Task: estimate the r2SCAN+D3(BJ) result for Hg3As2Cl2 (P-1).
Answer: theoretical largest E_g near the Fermi energy 1.096 eV and theoretical energy of the lowest unoccupied state relative to the highest occupied state 1.096 eV

Q: What does MACE-MPA-0 (machine-learned potential) give for the (1 1 0) PdTa surface (P4/mmm) (slab thickness = 9.8 Å)?
A: The surface formation energy is 2.33 J/m^2.

Q: What does hybrid DFT (HSE06) give for the (110) surface of Pt5Ag (P4/mmm) (9.8 Å film)?
A: The density of states within about 0.2 eV of the Fermi energy is 0.837 states/eV per atom.

Q: What does DFT (r2SCAN) give for a neutral vacant strontium site (Va_Sr) in SrBaSiO4 (P21/m) (28-atom simulation cell, with respect to the elemental phases)?
A: The defect formation energy is 9.21 eV.

Task: estimate the BEEF-vdW result for a substitutional niobium impurity at the platinum site (Nb_Pt) (11-fold site) in Pt2Ge (P31m) (1-in-18 replacement).
Answer: density of states within about 0.4 eV of the Fermi energy 0.342 states/eV per atom

Task: estimate the MACE-MPA-0 (machine-learned potential) result for W2Cr (Cmcm).
Answer: Voigt–Reuss–Hill shear modulus 125.2 GPa, E_VRH 333.6 GPa, polycrystalline Poisson's ratio ν (Hill average) 0.332, longitudinal wave velocity of the polycrystalline aggregate 5.610 km s⁻¹, transverse sound velocity v_t of the polycrystalline aggregate 2.811 km s⁻¹ and θ_D from the mean sound velocity 383.5 K

Q: What does HISS give for a (100)-oriented film of AuMoV2 (film thickness ~9 Å, plane indexed on the ordered lattice)?
A: The theoretical VBM–CBM gap is 0.00 eV.

Q: What does DFT (r2SCAN) give for Ca2ScOsO6 (P21/c) (remark: not the ground state)?
A: The formation energy is -2.78 eV/atom.

Q: What does BEEF-vdW give for D019 InNi3?
A: The density of states within about 0.4 eV of the Fermi energy is 1.129 states/eV per atom, the near-E_F spin polarization is -19.68 % and the largest on-site spin moment is 0.166 μ_B.

Task: estimate the vdW-DF3-opt1 result for Cu2MoTi3 (P4/mmm) (remark: doubtful: it includes the strain energy of another functional's geometry).
Answer: formation energy -0.12 eV/atom

Q: What does DFT (LDA) give for the (1 0 0) SnGa2AuSr surface (Imm2) (slab thickness = 6.5 Å) (remark: doubtful: it includes the strain energy of another functional's geometry)?
A: The surface formation energy is 1.02 J/m^2.

Q: What does hybrid DFT (HSE06) give for Ga2MgTe4 (I-42m)?
A: The formation energy is -0.59 eV/atom.

Task: estimate the DFT (r2SCAN) result for Mo substituting for Sc (site 3 of 3) in Sc5S6 (C2/m) (1 in 15).
Answer: density of states within about 0.4 eV of the Fermi energy 0.375 states/eV per atom

Task: estimate the MS0 result for Sc2Zr2Fe2Si3Ge (Cm) (remark: doubtful: it includes the strain energy of another functional's geometry).
Answer: formation energy -0.67 eV/atom

Task: estimate the r2SCAN+D3(BJ) result for a 2D slab of TiTe2 (R-3m) (2 ML).
Answer: work function Φ 4.95 eV
Measurements on TiTe2 (1T-CdI2 type, P-3m1) find a work function of 5.5 eV ((001) face, very-low-energy electron diffraction).

Q: What does DFT (r2SCAN) give for a substitutional hydrogen impurity at the oxygen site (H_O) (site 1 of 3) in langasite-type Ba3Ga3Si2NbO14 (7.14% H substitution) (remark: doubtful: the cells may be in different spin or electronic states, so their differences needn't come from the stated change)?
A: The theoretical largest E_g near the Fermi energy is 4.009 eV.

Task: estimate the PET-OMat-S (machine-learned potential) result for a neutral vacant cadmium site (Va_Cd) (site 5 of 8) in Cd8S3Se5 (P3m1) (48-atom simulation cell, with respect to the elemental phases).
Answer: defect formation energy 3.08 eV

Task: estimate the optPBE-vdW result for a neutral vacant copper site (Va_Cu) (site 1 of 4) in InCu6Si (Pmm2) (32-atom simulation cell, with respect to the elemental phases) (remark: doubtful: it includes the strain energy of another functional's geometry).
Answer: defect formation energy 0.35 eV

Task: estimate the hybrid DFT (HSE06) result for the (1 0 0) BiSn2Ga2 surface (P4/mbm) (slab thickness = 12.8 Å).
Answer: work function Φ 4.04 eV

Q: What does SG4 give for Pd2La3Ge2 (Immm)?
A: The theoretical VBM–CBM gap is 0.00 eV.

Task: estimate the hybrid DFT (HSE06) result for Ti5Te (Cmmm).
Answer: theoretical VBM–CBM gap 0.00 eV

Q: What does hybrid DFT (HSE06) give for a neutral vacant strontium site (Va_Sr) (site 1 of 3) in Ag4CaSr3 (P4/mmm) (32-atom supercell)?
A: The density of states within about 0.4 eV of the Fermi energy is 0.604 states/eV per atom.

Task: estimate the OFR2 result for a neutral vacant cobalt site (Va_Co) (next to 6 Co and 6 Ru) in Co5Ru3 (Cmm2) (32-atom supercell).
Answer: density of states within about 0.4 eV of the Fermi energy 1.258 states/eV per atom, near-E_F spin polarization -7.97 %, cell spin magnetic moment 26.4 μ_B and largest on-site spin moment 1.582 μ_B

Q: What does optB88-vdW give for the (1 0 0) Ag2GeTe3 surface (Imm2) (slab thickness = 8.9 Å) (remark: doubtful: it includes the strain energy of another functional's geometry)?
A: The surface formation energy is 0.33 J/m^2.

Q: What does hybrid DFT (HSE06) give for a substitutional thallium impurity at the cadmium site (Tl_Cd) (site 4 of 4) in Zn4Cd4SSe7 (Pm) (1-in-8 replacement)?
A: The theoretical energy of the lowest unoccupied state relative to the highest occupied state is 0.000 eV.

Q: What does DFT (r2SCAN) give for Pb2Ag5O6 (P-31m)?
A: The unit-cell edge length a is 5.946 Å and the unit-cell parameter c is 6.468 Å.
In the lab, it shows a = 5.932, c = 6.41 Å.

Task: estimate the TM result for a substitutional hafnium impurity at the cobalt site (Hf_Co) in ZrCo2Si2 (I4/mmm) (1-in-10 replacement) (remark: doubtful: it includes the strain energy of another functional's geometry).
Answer: energy of substitution 2.28 eV

Task: estimate the hybrid DFT (HSE06) result for Cd7S2Se3Te2 (Cm).
Answer: theoretical largest E_g near the Fermi energy 0.803 eV and theoretical energy of the lowest unoccupied state relative to the highest occupied state 0.803 eV

Task: estimate the PBEsol+DMFT result for VNiGe (Pnma).
Answer: theoretical VBM–CBM gap 0.00 eV

Task: estimate the DFT (LDA) result for ZnNiHfMg (F-43m) (remark: doubtful: it includes the strain energy of another functional's geometry).
Answer: formation energy -0.27 eV/atom

Task: estimate the DFT (LDA) result for a neutral vacant phosphorus site (Va_P) in Ni2UP2 (I4/mmm) (25-atom supercell).
Answer: density of states within about 0.4 eV of the Fermi energy 1.381 states/eV per atom, near-E_F spin polarization 39.64 %, cell spin magnetic moment 6.223 μ_B and largest on-site spin moment 1.188 μ_B

Task: estimate the DFT-PBEsol result for the (100) surface of CrP2 (C2/m) (10.6 Å film).
Answer: density of states within about 0.2 eV of the Fermi energy 0.454 states/eV per atom